Computed values

Task: estimate the SevenNet-0+D3(BJ) (machine-learned potential) result for a Se dopant on a C site (Se_C) in Al4CO4 (aluminum tetraoxycarbide) (Cmc2_1, #36) (sublattice concentration 1/6).
Answer: substitution energy 1.5 eV

Task: estimate the r²SCAN result for the (001) surface of PdAuCu3 (C2/c) (6.5 Å film).
Answer: density of states within about 0.2 eV of the Fermi energy 0.301 states/eV per atom

Task: estimate the DFT-LDA result for the (11-20) surface of Zr4Sn2CN (P-3m1) (5.0 Å film).
Answer: density of states within about 0.2 eV of the Fermi energy 0.711 states/eV per atom

Q: What does PET-OMAD-S (machine-learned potential) give for a neutral Ni vacancy (site 1 of 3) in Ni7B3 (P63mc) (40-atom cell, B-rich)?
A: The energy of formation is 1.4 eV.

Q: What does r²SCAN give for neutral antisite Ni on the Pd sublattice (Ni_Pd) in Al1 Ni1 Pd1 Rh1 (F-43m, #216) (32-atom supercell, referenced to the pure elements)?
A: The energy of formation is 0.3 eV.

Task: estimate the MACE-MPA-0 (machine-learned potential) result for Mo2 S4 Se3 Te1 V2 (Pm, #6) (remark: doubtful: it includes the strain energy of another functional's geometry).
Answer: mixing enthalpy with respect to R3m VMoS2Te2 and R3m VMoS2Se2 2.523 meV/atom

Task: estimate the mTASK result for Cd1 Mg1 Te3 Zn1(010) (Imm2, #44) (8.9 Å thick film).
Answer: ionization potential 5.7 eV

Q: What does HSE give for neutral antisite Ga on the P sublattice (Ga_P) (site 2 of 5) in Al1 Ga5 P5 Sb1 (Pmm2, #25) (24-site supercell)?
A: The calculated E_gap (HOMO-LUMO) is 0.000 eV and the max. atomic spin moment ms is 0.001 μ_B.

Task: estimate the DFT-LDA result for a neutral Mo vacancy (V_Mo) in Mo2 Nb1 W3 (P4/mmm, #123) (24-site supercell).
Answer: density of states within about 0.4 eV of the Fermi energy 0.605 states/eV per atom

Task: estimate the WC result for Cd3 S1 Te2(11-20) (P3m1, #156) (8.9 Å thick film) (remark: doubtful: it includes the strain energy of another functional's geometry).
Answer: surface formation energy 0.3 J/m²

Task: estimate the GGA-PBEsol result for a neutral C interstitial (C_i) in Bi1 In2 Ni6 Sb1 (P-6m2, #187) (30-site supercell).
Answer: density of states within about 0.4 eV of the Fermi energy 0.564 states/eV per atom

Task: estimate the HSE result for N1 O1 Sc2 (C2/c, #15) (remark: doubtful: it includes the strain energy of another functional's geometry).
Answer: E_f -2.6 eV/atom

Task: estimate the LAK result for the (11-20) surface of Pb2SnS2Te (P-3m1) (8.5 Å film).
Answer: electron affinity 3.2 eV

Q: What does PBEsol+SOC give for Ba1 Cr1 O6 Se1 (C2, #5)?
A: The max. atomic spin moment ms is 1.854 μ_B and the magnitude of the largest atomic orbital magnetic moment is 0.035 μ_B.

Task: estimate the GGA-PBEsol result for the (11-20) surface of HfZr2N (R-3m) (9.6 Å film).
Answer: density of states within about 0.2 eV of the Fermi energy 1.099 states/eV per atom

Task: estimate the HSE result for Ga substituting for Zn in Cu2ZnSiSe4 (I-42m) (1 in 4).
Answer: calculated widest band gap in the vicinity of the Fermi level 0.835 eV and calculated E_gap (HOMO-LUMO) 0.000 eV
Measurements on undoped Cu2ZnSiSe4 (orthorhombic, wurtzite-derived, Pmn21) find a band gap of 2.2 eV.

Q: What does r²SCAN give for Fe2 Ir1(100) (C2/m, #12) (8.3 Å thick film)?
A: The surface formation energy is 2.8 J/m².

Task: estimate the PET-MAD-S 1.6 (machine-learned potential) result for the (001) surface of Zr2Sn (Pnma) (4.6 Å film).
Answer: surface formation energy 1.7 J/m²

Task: estimate the GGA-PBEsol result for Cs1 K1 Te1 (P4/nmm, #129).
Answer: mean atomic volume 45 Å³/atom

Q: What does sX-LDA give for the (001) surface plane of Li2O (lithium oxide) (P4_2/mnm, #136) (10.7 Å thick film)?
A: The calculated bandgap energy is 4.1 eV.
Experimentally, bulk Li2O (Fm-3m) has an optical gap of 6.6 eV (optical absorption).

Task: estimate the HISS result for the (001) surface of WNiSi (Pnma) (13.9 Å film).
Answer: density of states within about 0.2 eV of the Fermi energy 0.354 states/eV per atom

Task: estimate the GGA-PBEsol result for Co3 Ni1 Ta4 Ti8 (I4/mmm, #139).
Answer: calculated bandgap energy 0.0 eV

Task: estimate the r²SCAN result for Cu7 Ni1 (P2/m, #10).
Answer: cell parameter a 4.343 Å, cell length b 2.529 Å and c lattice constant 8.351 Å

Q: What does HSE give for Ni5 P1 Pt6(001) (Immm, #71) (17.2 Å thick film) (remark: doubtful)?
A: The work function is 4.9 eV.

Q: What does SevenNet-0 (machine-learned potential) give for Mn1 Rh1 Sb1(110) (F-43m, #216) (8.5 Å thick film)?
A: The surface formation energy is 1.3 J/m².

Q: What does r²SCAN give for Ca2ZrSnN4 (P2/m)?
A: The hole conductivity effective mass (directional harmonic mean) is 0.430 mₑ.

Q: What does GGA-PBEsol give for an Y dopant on a Sr site (Y_Sr) in Ca2 Cu2 Sr1 (P4/mbm, #127) (sublattice concentration 1/6)?
A: The density of states within about 0.4 eV of the Fermi energy is 0.708 states/eV per atom.

Task: estimate the MACE-MPA-0 (machine-learned potential) result for Hf1 N2 Zr1(11-20) (P-6m2, #187) (9.4 Å thick film).
Answer: surface formation energy 2.2 J/m²

Q: What does HSE give for the (010) surface of Ca2PtAu (Amm2) (7.8 Å film)?
A: The density of states within about 0.2 eV of the Fermi energy is 0.337 states/eV per atom.

Q: What does TM give for the (0001) surface of Ta5Mo2 (R-3m) (19.5 Å film)?
A: The density of states within about 0.2 eV of the Fermi energy is 1.103 states/eV per atom.

Task: estimate the HSE result for the (100) surface of SrAuCuGe2 (I-4m2) (10.9 Å film).
Answer: calculated bandgap energy 0.0 eV

Task: estimate the DFT-LDA result for neutral antisite Ta on the Fe sublattice (Ta_Fe) in Fe1 Ta3 (Pm-3n, #223) (32-site supercell).
Answer: density of states within about 0.4 eV of the Fermi energy 0.829 states/eV per atom